Ba substituting for Rb in RbCuO2 in C2/c (1 in 8) was studied in PBEsol, where its substitution energy E_sub equals -2.5 eV.
C₂Cr₂MoZr in #99 was studied in r²SCAN, where its C33 equals 493.4 GPa, its C44 equals 124.2 GPa, its Poisson's ratio (Voigt–Reuss–Hill average) equals 0.259, its polycrystalline longitudinal elastic wave velocity v_l equals 7.776 km s⁻¹, its polycrystalline transverse sound velocity equals 4.433 km s⁻¹ and its Debye temperature Θ_D from the average sound velocity equals 644.4 K.
A neutral Te monovacancy (V_Te) (site 2 of 3) in Al₄Ga₄Se₅Te₃ in #156 (relative to the pure elements, supercell of 48 atoms) was studied in r2SCAN+D3(BJ)-ATM, where its ΔE_f equals 2.2 eV.
Al replacing O (Al_O) (site 3 of 9) in Ba₂O₁₈Ru₇ in #2 (1/18 substitution) was studied in HSE06, where its density of states within about 0.4 eV of the Fermi energy equals 0.254 states/eV per atom.
Within PET-OMat-S (machine-learned potential), CdCu₄Ge₂Se₈Zn in #38 is found to have a bulk elastic modulus of 57 GPa.
Ce₄CoLa₂Sn₂ in #38 was studied in AM05+SOC (remark: doubtful), where its net magnetization equals 0.2 μB per atom.
A sheet of Hf₂SSe₃ was studied in PBEsol, where its ionization potential equals 5.6 eV.
AlCoRuTa in #216 was studied in r²SCAN, where its density of states within about 0.4 eV of the Fermi energy equals 0.344 states/eV per atom, its spin polarization around the Fermi energy equals 96.71 % and its maximum local spin moment equals 1.165 μB.
TaW₈Zr₃ in #156 was studied in HISS, where its density of states within about 0.4 eV of the Fermi energy equals 0.344 states/eV per atom and its mixing energy relative to TaW₂ and ZrW₂ in the P63/mmc structure equals -15.34 meV/atom.
Within r²SCAN, MnGa3 in P42/mnm is found to have a formation energy from the elements of -0.1 eV per atom.
The (111) surface of Ca2RuH6 in Fm-3m (12.3 Å film) was studied in LDA, where its calculated minimum direct band gap equals 2.349 eV.
A neutral Si monovacancy (V_Si) (site 2 of 12) in Ge₃Si₁₂Sn in #1 (calculated in a cell of 48 atoms) was studied in HSE06 (remark: doubtful: a hybrid seldom loses a moment, so this one has probably kept a false state from its start), where its calculated highest occupied to lowest unoccupied eigenvalue gap equals 0.000 eV, its net spin magnetisation per cell equals 0.024 μB and its maximum local spin moment equals 0.046 μB.
AsS₂Sn₆Te₃ in #12 was studied in TM, where its density of states within about 0.4 eV of the Fermi energy equals 0.319 states/eV per atom.
Within r²SCAN, Al₁₄CaCdSr₄ in #121 is found to have a mean atomic volume of 24 Å^3/atom.
Within PBEsol, AsNiY in #63 is found to have a density of states within about 0.4 eV of the Fermi energy of 0.451 states/eV per atom.
Within PBEsol, BaInGa2Ge in C2 (remark: without LO-TO splitting) is found to have a highest phonon wavenumber at q = 0 (without LO–TO splitting) of 208 1/cm.
The (100) face of HfPt₂ScSr in #119 (d_slab = 9.1 Å) was studied in r²SCAN, where its density of states within about 0.2 eV of the Fermi energy equals 1.062 states/eV per atom.
The (110) face of Ca₃In₄Mg in #123 (d_slab = 5.3 Å) was studied in HSEsol (remark: doubtful: the cells may differ in a second way, such as a distortion that only some of them made, so their differences needn't come from the stated change), where its vacuum work function equals 3.1 eV.
Within HSE06, the (101) face of TiZn in #123 (d_slab = 18.0 Å) is found to have a calculated band gap of 0.0 eV.
Cu replacing Zn (Cu_Zn) in Al₂HfZn in #123 (1/8 substitution) was studied in r2SCAN+SOC, where its density of states within about 0.4 eV of the Fermi energy equals 0.248 states/eV per atom.
Within PBEsol, Bi₂CeLi₃ in #164 is found to have a mean atomic volume of 23 Å^3/atom. In experiments on it, the volume is 23.63 Å³/atom (200 K, diffraction).
Zr substituting for Ni in Ni3In in Pm-3m (1 in 24) was studied in r2SCAN+rVV10 (remark: doubtful: it includes the strain energy of another functional's geometry), where its substitution energy E_sub equals -0.3 eV.
Si3Ge5 in Cm was studied in PET-OMat-S (machine-learned potential), where its mean atomic volume equals 22 Å^3/atom.
Neutral O at an interstitial site (Oᵢ) in SScTe in #63 (calculated in a cell of 36 atoms) was studied in BLYP, where its density of states within about 0.4 eV of the Fermi energy equals 0.236 states/eV per atom.